First-principles data

Compound & Space group & System & Method & Remark & Result & observed \\
\hline
MgPd$_3$Ag$_2$ & #164 & - & PET-OMat-S (machine-learned potential) & - & cell volume per atom 16.4 Å^3/atom & - \\
beta-Mg$_2$V$_2$O$_7$ & - & +0.8% uniaxial strain along [100] & r2SCAN meta-GGA & without LO-TO splitting & highest optical phonon frequency at Γ 1037 cm^-1 & - \\
AlN & #216 & +4.5% uniaxial strain along [001] & MEAM (force field) & - & E$_{strained}$ − E$_{unstrained}$ 7.856 meV atom⁻¹; uniaxial stress (+ tensile, − compressive) 5.824 GPa & - \\
Mg$_2$SSe & #166 & - & PET-OMat-S (machine-learned potential) & - & average κ$_L$ at 300 K 4.630 W/(m·K); lattice contribution to the thermal conductivity normal to the c axis at 300 K 4.518 W/(m·K); lattice contribution to the c-axis thermal conductivity at 300 K 4.855 W/(m·K); average lattice thermal conductivity of the isotopically pure crystal at 300 K 4.734 W/(m·K) & - \\
Ba$_2$ScAgO$_4$ & #123 & - & DFT-LDA & - & conduction-band effective mass 1.65 mₑ & - \\
Rb$_2$MnCl$_5$Br & #107 & - & SCAN+rVV10 & - & net magnetic moment μ 0.33 Bohr magnetons per atom & - \\
B2 VRu & Pm-3m & -1.5% biaxial strain in the (110) plane & r2SCAN meta-GGA & - & cell volume per atom 13.1 Å^3/atom & unstrained VRu (Pm-3m): volume = 13.50 Å³/atom (diffraction) \\
Be$_2$Cd$_2$STe$_3$ & #25 & - & HISS & - & bulk modulus K 57 GPa & - \\